Simulation summary

| Crystal | Symmetry | Theory | DOS near E_F (about ±0.4 eV) [states/eV per atom] | Largest local magnetic moment (spin contribution) [μ_B] | measured |
|---|---|---|---|---|---|
| Mn3SnN | R-3m, No. 166 | DFT (LDA) | 0.629 | 2.923 | Mn3SnN (Pm-3m): ordered moment = 2.5 μB (powder, for Mn, 250 K, neutron diffraction) |